DFT results

When rutile-type VF2 is calculated with r²SCAN+U, the V/N is 12.5 Å^3/atom. As measured, VF2 (P42/mnm) has a volume of 12.44 Å³/atom (diffraction). When Sn2Pd3Sb (Cmcm) is calculated with r2SCAN meta-GGA, the C44 is 61.9 GPa, the C55 is 61.3 GPa and the C66 is 17.5 GPa. We ran r2SCAN meta-GGA on Ni2Y3Si3 (Cmcm) and found that its 4d-projected electron count per Y site in the occupied bands is 2.2, its centre of gravity of the occupied Y 4d states with respect to the Fermi energy is -2.56 eV, its 3d-projected electron count per Ni site in the occupied bands is 8.9, its centre of gravity of the occupied Ni 3d states with respect to the Fermi energy is -2.06 eV, its 3p-projected electron count per Si site in the occupied bands is 3.1 and its centre of gravity of the occupied Si 3p states with respect to the Fermi energy is -2.79 eV. When Be8OsMo3 (P3m1) is calculated with r2SCAN meta-GGA, the wavelength of the dip in reflectivity is 490 nm and the reflectance at the dip is 55 %. We ran r²SCAN+rVV10 on C4H7Al3FN2O12P3 (P-1) and found that its mean Bader atomic volume of fluorine is 13.9 Å^3. When C12H16FeN2O8 (C2/m) is calculated with r²SCAN+rVV10, the C44 is 3.8 GPa, the C55 is 20.4 GPa, the C66 is 1.9 GPa, the C15 is 1.8 GPa, the C25 is 1.7 GPa and the C35 is 8.3 GPa. We ran r²SCAN+rVV10 on ordered TeIBr (P1) and found that its E_f is -0.16 eV atom⁻¹. When La4GaSbO (Cmcm) is calculated with r²SCAN+rVV10, the mean Bader atomic volume of lanthanum is 26.0 Å^3, the mean Bader atomic volume of gallium is 38.1 Å^3, the mean Bader atomic volume of antimony is 43.3 Å^3 and the mean Bader atomic volume of oxygen is 12.7 Å^3. We ran r2SCAN meta-GGA on YRu2GeP (I4mm) and found that its Vzz(Y) is -6.63 ×10²¹ V/m², its Y-site field-gradient asymmetry parameter is 0.00, its Vzz(Ru) is 2.28 ×10²¹ V/m², its Ru-site field-gradient asymmetry parameter is 0.46, its magnitude of the Ru quadrupole coupling constant is 25.4 MHz and its maximum ruthenium nuclear quadrupole resonance (NQR) frequency is 7.33 MHz. We ran r2SCAN meta-GGA on PtCs2C2 (P-3m1) and found that its calculated Eg is 1.36 eV. We ran r2SCAN meta-GGA on Al3Ir2NiY3 (P-62m) and found that its optical reflectivity R at 450 nm is 56 %, its optical reflectivity R at 550 nm is 55 %, its optical reflectivity R at 633 nm is 61 % and its optical reflectivity R at 650 nm is 61 %. We ran r²SCAN+rVV10 on C3H4CdIN3S (P21/c) and found that its mh* at 10° from [10−1] is 2.0 m_0, its mh* at 26° from [101] is 5.4 m_0 and its hole eff. mass (b direction) is 5.9 m_0. When Ta2NbFe8Ga (P3m1) is calculated with r2SCAN meta-GGA, the V/N is 13.2 Å^3/atom. We ran r²SCAN+U on YCeNa2F8 (I-4m2) and found that its Vzz(Y) is -0.36 ×10²¹ V/m², its Y-site field-gradient asymmetry parameter is 0.00, its Vzz(F) is 2.01 ×10²¹ V/m² and its F-site field-gradient asymmetry parameter is 0.52. We ran r²SCAN shifted to the HSE06 gap on Pa2K2O5F2 (I4/mmm) and found that its lowest photon energy with direct absorption coefficient α_dir ≥ 1 μm⁻¹ is 5.31 eV, its calculated absorption onset relative to the band gap is 0.58 eV, its lowest photon energy with direct absorption coefficient α_dir ≥ 10 μm⁻¹ is 5.59 eV, its direct optical absorption coefficient α at λ = 589 nm is 0.00 per μm and its theoretical maximum power conversion efficiency of a 0.5 μm thick solar cell from direct absorption is 0.0 %. We ran r2SCAN meta-GGA on Sc4Rh2Pd3 (P-3m1) and found that its Vzz(Rh) is -7.54 ×10²¹ V/m² and its Rh-site field-gradient asymmetry parameter is 0.00.